r²SCAN+DMFT at 600 K gives CaRuO3 (Pnma) a magnetic-ion contribution to the states at the poorer edge of that gap of 0.00 %.
r2SCAN predicts that Cs₂V₄O₉ (I4̄2d) has a mean atomic volume of 17 A^3/atom.
r2SCAN gives NbCu₂(101̄1) (P6/mmm) a surface energy per unit area of 2.2 J m-2.
r2SCAN predicts that CuAg₅ (P4/mmm) has a mean atomic volume of 16 A^3/atom.
HSE06 gives KTeF₅ (Pbcm) a calculated Eg^dir of 7.01 eV.
r²SCAN+rVV10 gives juangodoyite Na2Cu(CO3)2 (P21/c) a K0 of 55 GPa.
diffusion Monte Carlo on cohesion (with LDA's fixed nodes, against r²SCAN+rVV10) predicts that Cs5AsS4F2 (Amm2) has a change in cohesive energy on going from DFT to diffusion QMC of -0.09 eV per atom.
r2SCAN predicts that Mg₂RuO₄(110) (P4₁22) has a surface energy per unit area of 1.4 J m-2.
r²SCAN+U gives Cu₇Mn₁₁O₂₄ (P1) a formation energy from the elements of -1.6 eV per atom.
HSE06 gives GdScO3 (Pnma) a calculated Eg^dir of 6.22 eV, a bandgap calculated with spin–orbit coupling (SOC) of 6.19 eV, a density of 6.65 g/cm^3 and a formation energy with respect to competing phases of 8 meV/atom. In the lab, it shows a density of 6.638 g/cm³ (perovskite, from unit-cell volume).
r²SCAN+U predicts that PrYO₃ (Pnma) (remark: 4f moments left out) has a net magnetic moment μ of 0.0 Bohr magnetons per atom.
r²SCAN+rVV10 predicts that AgAlGeTe₄ (I4̄) has a K0 of 34 GPa.
PBEsol+DMFT at 600 K with U = 6.2 eV and a fixed double counting, paramagnetic gives Mn₃Fe₅ (Cmmm) (u: 6.2, double counting: fixed, bands: pbesol, kelvin: 600) a DMFT gap in the paramagnetic phase of 0.0 eV, a largest long-lived local moment along one axis in paramagnetic DMFT of 2.88 μ_B and a highest DMFT-calculated instantaneous local moment along the quantization axis of 3.25 μ_B.
r2SCAN predicts that SrYScTe4 (P2/m) has a K0 of 34 GPa.
PBEsol gives Ti₂Cu₃(110) (P4/nmm) a work function φ of 4.5 eV.
r2SCAN predicts that Zr₂Fe₃Si (P6₃/mmc) has a net magnetic moment μ of 0.7 Bohr magnetons per atom.
r2SCAN gives Ca₂MnPt₂ (Immm) a density of 8.13 g/cm^3, a formation energy with respect to competing phases of -21 meV/atom, a crystal binding energy relative to isolated atoms of 4.61 eV per atom and a density of states at the Fermi level of 0.47 per eV per atom.
r2SCAN gives Ti6MoCo5 (P4/mmm) a shear modulus of 70 GPa and a Young's modulus E of 182 GPa.
r²SCAN+rVV10 gives Sb₄Se₃SI₄ (Pm) a shear modulus of 11 GPa and a Young's modulus E of 28 GPa.
r²SCAN+rVV10 gives Hg₂CdTeSe₂(100) (Cmc2₁) a surface energy per unit area of 0.3 J m-2.
r²SCAN+U gives Ni₄O(PO₄)₂ (P2₁/c) (remark: the magnetic order is undecided) a largest site-resolved magnetic moment of 1.72 μ_B, a magnetisation μ0M of 0.30 T and a ferromagnetic stabilization energy relative to the lowest competing magnetic order of -5 meV per magnetic atom.
PBEsol+DMFT at 600 K with a fixed double counting, paramagnetic gives tetrataenite (FeNi) a DMFT gap in the paramagnetic phase of 0.0 eV, a highest DMFT-calculated instantaneous local moment along the quantization axis of 2.56 μ_B and a long-time local moment from DMFT of 2.19 μ_B.
HSE06 gives InAlTe3 (Cc) (remark: with a line 91% as strong at 351 cm⁻¹) a strongest IR peak position in HSE06 of 255 cm^-1.
r²SCAN+rVV10 gives KMgPO₄·6H₂O (P2₁) a mean atomic volume of 9 A^3/atom. In experiments on KMgPH12O10 (Pmn21), the volume is 9.47 Å³/atom (diffraction).